Pb4Sn3S6Se (Cm) / SG4 (remark: doubtful: the k-points may have missed a band edge, or a crossing of bands) / computed direct gap E$_g$,dir: 0.370 eV
hexagonal La$_2$O$_2$S (P-3m1), under biaxial strain of +4.5% in the (0001) plane, other dimensions fixed / B3PW91 / computed direct gap E$_g$,dir: 4.818 eV
bismuth lead oxide Bi$_2$PbO$_5$ (Cmc2$_1$) / DFT (LDA) / computed direct gap E$_g$,dir: 1.224 eV
NbSeSH (R3m) / DD-r2SCANH / computed direct gap E$_g$,dir: 2.837 eV
TlAsP2S6 (P21) / MN15 / computed direct gap E$_g$,dir: 4.096 eV
barium strontium indium arsenide Ba$_2$SrIn$_2$As$_4$ (C2/m) / hybrid DFT (HSE06) / computed direct gap E$_g$,dir: 0.880 eV
C$_3$H$_5$AuClN (P2$_1$/m), under 1 GPa / evGW0@r2SCAN / computed direct gap E$_g$,dir: 5.949 eV
ordered Sn$_{0.2}$Si$_{0.8}$ (I-4m2), (001) plane strained biaxially by +2% / hybrid DFT (HSE06) / computed direct gap E$_g$,dir: 0.731 eV
ZrTeClI (R3m) / HSE06+D3(BJ) / computed direct gap E$_g$,dir: 1.246 eV / hole effective mass (harmonic mean over directions): 0.764 mₑ
2H β-CuCNS, uniaxial [1-100] strain of -0.8% / r2SCAN0 / computed direct gap E$_g$,dir: 4.548 eV [observed: CuCNS (rhombohedral beta-CuCNS, R3m): smallest direct gap 3.84 eV (film, UV-vis absorption)]
Mg6GeO8 (Fm-3m), +0.8% biaxial strain in the (001) plane / DD-r2SCANH / computed direct gap E$_g$,dir: 7.932 eV
BiSbTe3 (R3m) / HSE06+D3 / computed direct gap E$_g$,dir: 0.586 eV
C$_4$H$_5$N$_3$O$_2$ (P1), under 2 GPa / MN12-SX / computed direct gap E$_g$,dir: 3.235 eV / hole effective mass (harmonic mean over directions): 1.582 mₑ
tetragonal InTlSe$_2$ / HSE06@PBE / computed direct gap E$_g$,dir: 1.128 eV [observed: smallest direct gap 1.36 eV (TlSe type, single crystal, forbidden direct transition, extrapolated to zero pressure, optical absorption)]
calcium platinum sulfide CaPtS$_3$ (P6$_3$/mmc) / hybrid DFT (HSE06) / computed direct gap E$_g$,dir: 1.434 eV
Li$_2$GeCl$_4$ (I4/mmm), lattice fixed to that of Li$_2$GeBr$_4$ / DFT (LDA) / computed direct gap E$_g$,dir: 1.838 eV